PET-MAD-S 1.6 (machine-learned potential) predicts that ordered CaSe0.75Te0.25 (I4/mmm) (remark: without LO-TO splitting) has a highest zone-center phonon of 226 cm⁻¹.

r2SCAN+rVV10 predicts that MoOBr2I2 (C2/m) (+0.75% biaxial strain in the (001) plane) (remark: without LO-TO splitting) has a highest zone-center phonon of 423 cm⁻¹.

rev-vdW-DF2 predicts that FrK3Cl4 (Cmmm) (remark: without LO-TO splitting) has a highest zone-center phonon of 164 cm⁻¹.

DFT-PBEsol predicts that ordered Cd0.375Zn0.625S (P3m1) (remark: without LO-TO splitting) has a highest zone-center phonon of 341 cm⁻¹.

hybrid DFT (HSE06) gives Sc2HfS4 (Cmmm) (remark: without LO-TO splitting) a highest zone-center phonon of 352 cm⁻¹.

DFT-PBEsol gives orthorhombic BaSi2 (Pnma) (-1.6% biaxial strain in the (010) plane) (remark: without LO-TO splitting) a highest zone-center phonon of 490 cm⁻¹. In the lab, BaSi2 (orthorhombic, Pnma) shows a highest zone-centre phonon of 486 cm⁻¹ (film, Raman microscopy).

DFT (r2SCAN) gives LuScB2O6 (R-3) (+0.5% uniaxial strain along [0001]) (remark: without LO-TO splitting) a highest zone-center phonon of 1242 cm⁻¹.

DFT-PBEsol predicts that AgCuCdSnSeS3 (P1) (-1.5% biaxial strain in the (010) plane) (remark: without LO-TO splitting) has a highest zone-center phonon of 316 cm⁻¹.

r2SCAN+D3(BJ) predicts that ZrSSe (P3m1) (remark: without LO-TO splitting) has a highest zone-center phonon of 337 cm⁻¹.

DFT (r2SCAN) gives La4NiIn3 (Pmm2) (remark: without LO-TO splitting) a highest zone-center phonon of 156 cm⁻¹.

hybrid DFT (HSE06) predicts that HfRu2B2 (I4/mmm) (at 12 GPa) (remark: without LO-TO splitting) has a highest zone-center phonon of 507 cm⁻¹.

DFT-PBEsol predicts that CsOsF6 (R-3m) (+2.4% shear strain between [1-100] and [11-20]) (remark: without LO-TO splitting) has a highest zone-center phonon of 664 cm⁻¹.